GW (G0W0@r2SCAN) predicts that Ba4PtO6 (space group R-3c) has a computed largest Eg near the Fermi energy of 3.020 eV and a computed occupied-unoccupied gap of 3.020 eV.
DD-r2SCANH gives the neutral point defect Cd(i) in ordered Mg0.25Cd0.5Zn0.25Se (space group P-42m) (periodic cell with 32 atoms) (remark: doubtful) a computed largest Eg near the Fermi energy of 1.554 eV.
HSE predicts that a neutral P-on-Ga antisite (site 2 of 3) in Ga5AlP6 (space group P-4m2) (48-atom cell) has a computed largest Eg near the Fermi energy of 0.915 eV and a computed occupied-unoccupied gap of 0.000 eV.
MS-PBEl gives a neutral Cd-on-Mg antisite (site 2 of 2) in Mg2CdZn5O8 (space group P3m1) (48-atom cell) a computed largest Eg near the Fermi energy of 0.579 eV and a computed occupied-unoccupied gap of 0.579 eV.
HSE gives the neutral point defect V(Rb) in Rb2AgAuH6 (space group I4/mmm) (periodic cell with 40 atoms) a computed largest Eg near the Fermi energy of 2.777 eV and a computed occupied-unoccupied gap of 0.000 eV.
HSE predicts that the neutral point defect V(Zn) (site 3 of 3) in Mg3CdZn3O7 (space group R3m) (periodic cell with 42 atoms) has a computed largest Eg near the Fermi energy of 1.154 eV, a net μ_spin per cell of 2 Bohr magnetons and a largest local spin magnetic moment μ_spin of 0.460 Bohr magnetons.
HSEsol predicts that the point defect As(W) in wolframite-type MgWO4 (space group P2/c) (1 out of 8) has a computed largest Eg near the Fermi energy of 2.958 eV, a computed occupied-unoccupied gap of 1.315 eV, a net μ_spin per cell of 1 Bohr magnetons and a largest local spin magnetic moment μ_spin of 0.423 Bohr magnetons. When undoped MgWO4 (wolframite, monoclinic, P2/c) is measured, the band gap is 4.06 eV.
DFT-LDA predicts that LiNbTe2 (space group P63/mmc) has a computed largest Eg near the Fermi energy of 0.534 eV and a computed occupied-unoccupied gap of 0.534 eV.
DD-r2SCANH gives the point defect Pb(Bi) in LuBi2O4At (space group P4/mmm) (1 out of 8) a computed largest Eg near the Fermi energy of 1.474 eV and a computed occupied-unoccupied gap of 0.000 eV.
DD-RSH-CAM gives the neutral point defect Sb(As) (site 2 of 3) in Al6As5Sb (space group Pmm2) (periodic cell with 72 atoms) a computed largest Eg near the Fermi energy of 1.556 eV and a computed occupied-unoccupied gap of 1.556 eV.
DD-r2SCANH predicts that Cu4P3Se4 (space group P-1) has a computed largest Eg near the Fermi energy of 1.690 eV and a computed occupied-unoccupied gap of 1.690 eV.
GAM gives the neutral point defect V(As) in Ca2AsH (space group Cmcm) (periodic cell with 32 atoms) a computed largest Eg near the Fermi energy of 0.391 eV and a computed occupied-unoccupied gap of 0.000 eV.
HSEsol predicts that SnSSe (space group P63mc) has a computed largest Eg near the Fermi energy of 1.372 eV and a computed occupied-unoccupied gap of 1.372 eV. In experiments on SnSSe (alloy, P-3m1), the band gap is 1.59 eV (nanostructure, diffuse reflectance).
TASK gives ordered PbS0.25Se0.75 (space group P21/m) a computed largest Eg near the Fermi energy of 1.343 eV and a computed occupied-unoccupied gap of 1.343 eV.
rVV10 gives the point defect I(Te) in Sb2Se2Te (space group R3m) (1 out of 7) a computed largest Eg near the Fermi energy of 0.384 eV and a computed occupied-unoccupied gap of 0.000 eV.
DFT-LDA predicts that ordered In0.25Al0.75Te (space group P63mc) has a computed largest Eg near the Fermi energy of 0.730 eV and a computed occupied-unoccupied gap of 0.730 eV.